Calculated properties

BaMgNNa$_2$O$_8$P (space group P3, trigonal), +1.2% uniaxial strain along [11-20]
functional: PBE0@PBE
calculated electronic band gap: 7.19 eV

PtSi$_2$Ta (space group Pmn2$_1$, orthorhombic)
functional: PBEsol
calculated electronic band gap: 0.00 eV

ordered MgGe$_{0.5}$Si$_{0.5}$O$_3$ (space group R3, rhombohedral), +0.5% biaxial strain in the (0001) plane
functional: PBEsol
conduction-band effective mass: 0.39 m0

Rb2WCl6 (space group Fm-3m)
functional: PBEsol
cell volume per atom: 26.5 Å³ per atom
experiment: volume = 27.42 Å³/atom (293 K, diffraction)

quartz (O$_2$Si) (space group P3$_2$21, trigonal)
functional: MACE-MPA-0 (machine-learned potential)
cell volume per atom: 13.4 Å³ per atom
experiment: volume = 12.55 Å³/atom (diffraction)

CoCuN$_4$Sr$_4$ (space group C2/m, monoclinic), +1% biaxial strain in the (001) plane, other dimensions held
functional: PBEsol
remark: doubtful
avg. in-plane stress (+ = tension): 1.845 GPa

AlCu (space group Pmmn, orthorhombic), +1.2% biaxial strain in the (010) plane
functional: PET-MAD-S 1.6 (machine-learned potential)
remark: without LO-TO splitting
top zone-centre optical mode: 331 cm-1

PbAl2ZrO6 (space group P4/mmm)
functional: SCAN
frequency of the lowest Γ-point optical mode (negative values denote imaginary frequencies): -249.2 cm-1

AuCl$_6$CuRe (space group R3, rhombohedral)
functional: rev-vdW-DF2
largest atomic spin magnetic moment: 2.163 μB

S$_5$Sn$_4$Zn (space group I4/mmm, tetragonal), on the lattice of Sn4ZnSe5
functional: HSE06
calculated min. direct gap: 1.620 eV

AuTlTe2 (space group I-4m2), -2.25% biaxial strain in the (001) plane, other dimensions held
functional: revPBE
average DOS within approximately ±0.2 eV of the Fermi level: 0.453 states/eV per atom
mean magnitude of the group velocity on the Fermi surface: 7.029 10⁵ m/s

AsInPd$_5$ (space group P4/mmm, tetragonal)
functional: PBEsol
cell volume per atom: 15.9 Å³ per atom